DFT results

Calculations on a neutral Zr vacancy in ZrVPt6 (P4/mmm) (32-atom cell) with r2SCAN+D3(BJ) yield an electronic DOS in a window of about ±0.4 eV centered on the Fermi energy of 0.699 states/eV per atom, a spin polarization ratio near the Fermi energy of 32.67 % and a maximum spin magnetic moment on a single atom of 1.542 Bohr magnetons.

With DFT-HSE06, we obtain for orthorhombic K₂NaI₃(100) surface (Immm, orthorhombic) (4.8 Å slab) an average nearest-neighbour interatomic distance of 3.218 Å, a film thickness (nucleus to nucleus) of 6.297 Å and a minimum nearest-neighbour distance of 3.060 Å.

Calculations on hexagonal SrPdAs(11-20) surface (P6₃/mmc, hexagonal) (8.5 Å slab) with HISS (remark: doubtful: it includes the strain energy of another functional's geometry) yield a surface energy per unit area of 1.0 J/m².

With rVV10, we obtain for Cl_{O} (site 1 of 3) in orthorhombic trivanadium heptoxide (Pmmn, orthorhombic) (1 of 28 replaced) a substitutional energy of 1.6 eV.

With PET-MAD-S 1.6 (machine-learned potential), we obtain for LaYAuZn (P4mm) a lowest Γ-point phonon frequency excluding acoustic modes (imaginary reported as negative) of 65.70 cm^-1.

Calculations on Ti substituting for Nb in ZrNb3O6 (R-3) (1 in 12) with DFT-HSE06 yield a calculated max. energy gap near E_F of 1.159 eV, a calculated gap between the highest occupied and lowest unoccupied levels of 1.159 eV, a net μ_spin per cell of 1 Bohr magnetons and a maximum spin magnetic moment on a single atom of 0.316 Bohr magnetons.

Calculations on monoclinic La₂PdAl₂ (C2/m, monoclinic) with DFT-HSE06 yield a calculated electronic band gap of 0.0 eV.

Calculations on Fe substituting for Pd (site 2 of 3) in PtPd5 (P-6m2) (1 in 45) with PET-OMat-S (machine-learned potential) yield a substitutional energy of -0.8 eV.

With DFT-HSE06, we obtain for orthorhombic barium zinc oxysulfide (Pca2₁, orthorhombic) an average volume per atom of 22 Å^3/atom. Experiment gives BaZnOS (Cmcm) a volume of 19.47 Å³/atom (240 K, diffraction).

Calculations on a neutral In vacancy in MgTiPdIn (P4mm) (32-atom cell, from the pure elements) with N12 (remark: doubtful: it includes the strain energy of another functional's geometry) yield a defect formation enthalpy ΔH_f of 1.9 eV.

Calculations on tetragonal CoAgCu₄(110) surface (P4mm, tetragonal) (3.7 Å slab) with DFT-HSE06 yield a WF of 4.5 eV.

With revTPSS, we obtain for V_{Si}⁰ (site 5 of 5) in tetragonal Ru₈GeSi₇ (P4/mmm, tetragonal) (32-atom host supercell) an electronic DOS in a window of about ±0.4 eV centered on the Fermi energy of 0.287 states/eV per atom.

With SOGGA, we obtain for Se_{Te}⁰ in trigonal Cd₃HgSe₃Te (P3m1, trigonal) (supercell size: 32 atoms, reference: pure elements) (remark: doubtful: it includes the strain energy of another functional's geometry) a defect formation enthalpy ΔH_f of -0.2 eV.

Calculations on V_{Ti}⁰ (site 1 of 3) in orthorhombic Ti₅Ga₂Sn (Fmmm, orthorhombic) (32-atom host supercell) with DFT-PBEsol yield an electronic DOS in a window of about ±0.4 eV centered on the Fermi energy of 1.185 states/eV per atom.

With DFT-PBEsol, we obtain for Hf substituting for Ti (site 2 of 2) in Ti3NbGe8 (C222) (1 in 6) an electronic DOS in a window of about ±0.4 eV centered on the Fermi energy of 0.319 states/eV per atom.

Calculations on rhombohedral Ca₃Ni₇SiGe (R3m, rhombohedral) with DFT-r2SCAN yield an average volume per atom of 15 Å^3/atom.

With DFT-PBEsol, we obtain for trigonal Zr₆CN₂(10-10) surface (P-31m, trigonal) (19.6 Å slab) a surface energy per unit area of 2.1 J/m².

Calculations on Al_{Pt} in rhombohedral calcium hexafluoroplatinate (R-3, rhombohedral) (1 of 4 replaced) with r2SCAN+D3(BJ) yield a calculated max. energy gap near E_F of 3.180 eV and a calculated gap between the highest occupied and lowest unoccupied levels of 0.000 eV.

Calculations on tetragonal RuRh₄Al₅(101) surface (P4/mmm, tetragonal) (8.7 Å slab) with DFT-r2SCAN yield a WF of 3.9 eV.

Calculations on L12 TaRh₃(111) surface (Pm-3m, cubic) (8.9 Å slab) with vdW-DF3-opt1 yield an electronic DOS in a window of about ±0.2 eV centered on the Fermi energy of 1.035 states/eV per atom.

Calculations on cubic Nb₄SbSe₈(001) surface (F-43m, cubic) (15.8 Å slab) with PET-MAD-S 1.6 (machine-learned potential) yield a surface energy per unit area of 0.2 J/m².

With r2SCAN+D3(BJ)-ATM, we obtain for rhombohedral KLuO₂(11-20) surface (R-3m, rhombohedral) (5.0 Å slab) an IP of 3.5 eV.

With r2SCAN+SOC, we obtain for tetragonal iridium monoboride (P4/nmm, tetragonal) an average volume per atom of 11 Å^3/atom.

With HSE12, we obtain for tetragonal Hf₅N₄ (I4/m, tetragonal) an electronic DOS in a window of about ±0.2 eV centered on the Fermi energy of 0.332 states/eV per atom.

Calculations on Ti4CrAlN2 (P-6m2) with DFT-PBEsol yield a lowest Γ-point phonon frequency excluding acoustic modes (imaginary reported as negative) of 78.04 cm^-1.

Calculations on V_{Ta}⁰ in tetragonal TaRhZn₂ (P4mm, tetragonal) (supercell size: 32 atoms, reference: pure elements) with MS1 (remark: doubtful: it includes the strain energy of another functional's geometry) yield a defect formation enthalpy ΔH_f of 2.3 eV.

Calculations on Zn substituting for Ni (next to 2 Co, 2 Mn, 6 Ni and 2 Pd) in MnCoPd3Ni3 (P4mm) (1 in 12) with DFT-PBEsol yield an electronic DOS in a window of about ±0.4 eV centered on the Fermi energy of 1.136 states/eV per atom, a spin polarization ratio near the Fermi energy of -46.14 %, a net μ_spin per cell of 32.1 Bohr magnetons and a maximum spin magnetic moment on a single atom of 3.491 Bohr magnetons.

Calculations on monoclinic CaPt₄Au₈ (C2/m, monoclinic) with DFT-r2SCAN yield an a-axis lattice constant of 10.81 Å, a b-axis length of 9.256 Å and a lattice parameter c of 5.585 Å.

Calculations on orthorhombic sodium monouranate(100) surface (Pbam, orthorhombic) (8.5 Å slab) with DFT-HSE06 yield a surface energy per unit area of 0.5 J/m².

With PBEsol+DMFT, we obtain for Fe_{Cu} in alpha-copper indium diselenide (12.5% Fe-doped) a largest long-lived d-shell local moment in the paramagnetic state of 2.844 Bohr magnetons and a maximum instantaneous local moment of a d shell of 2.902 Bohr magnetons.

With DFT-r2SCAN, we obtain for O_{C} in chromium gallium carbide MAX phase (1 of 8 replaced) an a-axis lattice constant of 2.925 Å and a lattice parameter c of 12.54 Å.

With DFT-r2SCAN, we obtain for rhombohedral Hf₃N₂(10-11) surface (R-3c, rhombohedral) (6.8 Å slab) an average nearest-neighbour interatomic distance of 2.142 Å, a film thickness (nucleus to nucleus) of 5.888 Å and a minimum nearest-neighbour distance of 2.053 Å.